First-principles data

With PBE, we obtain for Zr2GaBi in Amm2 a near-Fermi-level density of states (DOS, window half-width ≈ 0.2 eV) of 0.364 states/eV per atom and a mean carrier speed at the Fermi energy of 3.631 10⁵ m/s.
With PBEsol, we obtain for a neutral S monovacancy (V_{S}) (site 3 of 4) in Cd3HgS4 in P3m1 (32-atom simulation cell, with respect to the elemental phases) an E_f of 2.83 eV.
Calculations on the (11-20) surface of TaSiC2 in R3m (film thickness 9.6 Å) with RPBE (remark: doubtful: it includes the strain energy of another functional's geometry) yield a surface formation energy of 1.62 J/m2.
With PBEsol, we obtain for the (11-20) surface of CoCu in P-6m2 (5.0 Å film) a workfunction of 4.22 eV.
Calculations on In4PSb2As in Pm with PET-OMat-S (machine-learned potential) yield a cell volume per atom of 32.0 Å3/atom.
Calculations on the (1 1 0) surface of thortveitite (scandium disilicate) (film thickness 10.1 Å) with LDA yield a mean nearest-neighbour distance of 1.702 Å, a slab thickness between the outermost nuclei of 9.187 Å and a shortest interatomic distance of 1.611 Å.
With LDA, we obtain for the neutral B interstitial (B_{i}) in MgCuSn in F-43m (supercell of 24 atoms) a near-Fermi-level density of states (DOS, window half-width ≈ 0.4 eV) of 0.313 states/eV per atom.
With PBE, we obtain for Sb substituting for Cd (Sb_{Cd}) in cadmium chloride (CdCl2) in R-3m (25% Sb-doped) a total magnetic moment per cell of 1 μB and a max. atomic spin moment ms of 0.335 μB.
With LDA, we obtain for N substituting for O (N_{O}) in a sheet of CdH2O2 (1 out of 14) (remark: doubtful: it includes the strain energy of another functional's geometry) a substitution energy of 4.41 eV.
Calculations on As substituting for Te (As_{Te}) in moncheite (platinum ditelluride) (1 out of 18) with r²SCAN+D3(BJ) yield a substitution energy of 0.23 eV.
With PW91, we obtain for the (10-10) surface of wurtzite zinc oxide (film thickness 11.4 Å) (remark: doubtful: it includes the strain energy of another functional's geometry) a surface formation energy of 0.86 J/m2.
With GFN1-xTB (tight binding), we obtain for Si5C in Imm2 a near-Fermi-level density of states (DOS, window half-width ≈ 0.4 eV) of 0.091 states/eV per atom.
With PBE, we obtain for a neutral Ru-on-Al antisite (Ru_{Al}) in YRu3AlSi in P-6m2 (36-atom simulation cell, with respect to the elemental phases) (remark: doubtful: it includes the strain energy of another functional's geometry) an E_f of 2.08 eV.
With PBEsol, we obtain for half-Heusler yttrium platinum antimonide an a of 6.529 Å. When YPtSb (F-43m) is measured, a = 6.532 Å (powder).
With PBE, we obtain for a (11-20) surface slab of AuPdSn2 (about 8 Å thick, with silver in place of the outermost tin) a workfunction of 4.76 eV.
With PBE, we obtain for Zr2SnPtS8 in C2/m a bulk modulus B of 36 GPa.
With PBE, we obtain for a (111) film of Au (about 7 Å thick) a near-Fermi-level density of states (DOS, window half-width ≈ 0.2 eV) of 0.277 states/eV per atom.
With PBEsol, we obtain for Bi substituting for Li (Bi_{Li}) in MnPd2Li in Fm-3m (1 out of 8) an a of 6.081 Å, an average distance from the dopant site to its 8 nearest neighbors of 2.733 Å and a relative variation of the volume per atom of 3.372 %.
Calculations on MgHgSeTe in R3m with SevenNet-l3i5 (machine-learned potential) yield a formation energy per atom of -0.61 eV atom⁻¹.
With r²SCAN, we obtain for the (100) surface of NiSi in Pmmn (5.9 Å film) (remark: doubtful: it includes the strain energy of another functional's geometry) a surface formation energy of 1.62 J/m2.
Calculations on the (0 0 1) surface of alpha-cristobalite silica (film thickness 8.6 Å) with HSE06@PBE yield an E_vac − E_CBM of 3.62 eV. Experimentally, SiO2 (amorphous) has an electron affinity of 0.9 eV (300 K, approximate).
With HSE06, we obtain for a neutral Cl monovacancy (V_{Cl}) in Rb2ZnNiCl6 in P-3 (supercell of 30 atoms) a theoretical energy of the lowest unoccupied state relative to the highest occupied state of 0.478 eV, a total magnetic moment per cell of 5 μB and a max. atomic spin moment ms of 1.613 μB.
With PBEsol, we obtain for YLuAl2O6 in R32 (remark: doubtful) a formation energy per atom of -3.45 eV atom⁻¹.
With HSE06, we obtain for TiO2(B) in C2/m a theoretical band gap of 4.42 eV. As measured, TiO2 (C2/m) has a band gap of 3.0 eV (TiO2 (B), n-type).
With MACE-MPA-0 (machine-learned potential), we obtain for the (11-20) surface of ScYAlN3 in P3m1 (7.9 Å film) a surface formation energy of 1.88 J/m2.
With HSE06, we obtain for the (0001) surface of 2H-silicon (19.1 Å film with H-terminated surfaces) an ionization energy of 4.87 eV.
Calculations on a neutral F monovacancy (V_{F}) in thallium hexafluorosilicate (Tl2SiF6) in Fm-3m (supercell of 36 atoms) with PBEsol yield a total magnetic moment per cell of 1 μB and a max. atomic spin moment ms of 0.046 μB.
With r²SCAN+SOC, we obtain for the (1 1 0) surface of TiW2 in C2/m (film thickness 7.8 Å) (remark: doubtful: it includes the strain energy of another functional's geometry) a surface formation energy of 3.19 J/m2.
Calculations on ZnSnTe2 in P4/mmm with vdW-DF yield a bulk modulus B of 37 GPa.
With PBE, we obtain for a (001) surface slab of cadmium (Cd) (about 11 Å thick, with zinc in place of the outermost cadmium) a theoretical band gap of 0.00 eV.
Calculations on the (0 1 0) surface of NbTaSi2 in Amm2 (film thickness 6.5 Å) with RPBE yield a theoretical band gap of 0.00 eV.
Calculations on Sn substituting for Al (Sn_{Al}) (site 3 of 3) in Ga5Al3Se8 in P3m1 (1 out of 9) with PET-OMat-S (machine-learned potential) (remark: doubtful: it includes the strain energy of another functional's geometry) yield a substitution energy of 1.48 eV.